Task: estimate the HSE06 result for CdSiN2 in No. 122.
Answer: computed maximum bandgap in the neighbourhood of the Fermi energy 3.011 eV and computed HOMO-LUMO gap 3.011 eV

Q: What does vdW-DF2 give for the (110) surface of Sc3Zr in P4/mmm (11.3 Å film)?
A: The electron work function is 3.41 eV.

Q: What does HSE06 give for ScTaFe4 in F-43m?
A: The density of states within about 0.4 eV of the Fermi energy is 0.313 states/eV per atom, the near-EF spin polarization is 52.41 % and the largest on-site spin moment is 2.920 μ_B.
In the lab, ScTaFe4 (alloy, P63/mmc) shows an ordered moment of 0.32 μB (for Fe, 1.5 K, neutron powder diffraction).

Task: estimate the LDA result for La2Ni3ZnSi4 in C222.
Answer: density of states within about 0.4 eV of the Fermi energy 0.435 states/eV per atom

Task: estimate the LAK result for Nb3C2 in P4/mbm.
Answer: volume 12.5 Å^3/atom

Q: What does PET-OMAD-S (machine-learned potential) give for MgHfZrPd in No. 99?
A: The G_VRH is 35.98 GPa, the Young's modulus E in the Hill approximation is 94.25 GPa, the C11 is 145.1 GPa, the C12 is 63.30 GPa, the C13 is 74.50 GPa and the C33 is 77.24 GPa.

Task: estimate the SCAN+rVV10 result for a L12 NbIr3(311) slab (7.0-Å-thick slab).
Answer: density of states within about 0.2 eV of the Fermi energy 0.916 states/eV per atom

Task: estimate the LDA result for ScAl2 in No. 65.
Answer: density of states within about 0.4 eV of the Fermi energy 0.409 states/eV per atom

Task: estimate the PBEsol result for neutral interstitial argon (Ar_{i}) in Nb4InGaC2 in No. 187 (32-atom supercell, elemental reference states).
Answer: ΔEf 6.93 eV

Q: What does MACE-MPA-0 (machine-learned potential) give for Y4Cu3AgSe8 in No. 156?
A: The ΘD (elastic) is 236.6 K.

Q: What does r²SCAN give for a neutral molybdenum-on-tungsten antisite (Mo_{W}) in WMo3C4 in No. 31 (32-atom simulation cell)?
A: The density of states within about 0.4 eV of the Fermi energy is 0.199 states/eV per atom.

Task: estimate the r²SCAN result for HgSe in No. 8.
Answer: lattice parameter along the a axis 7.581 Å, lattice constant b 4.380 Å, lattice parameter c 11.04 Å, D_calc 7.810 g cm⁻³, mean distance to the closest neighbouring atom 2.681 Å and mean nearest-neighbour (NN) distance of selenium for a coordination number of 4 2.683 Å
As measured, HgSe (tiemannite, F-43m) has a density of 8.239 g/cm³ (calculated from X-ray cell).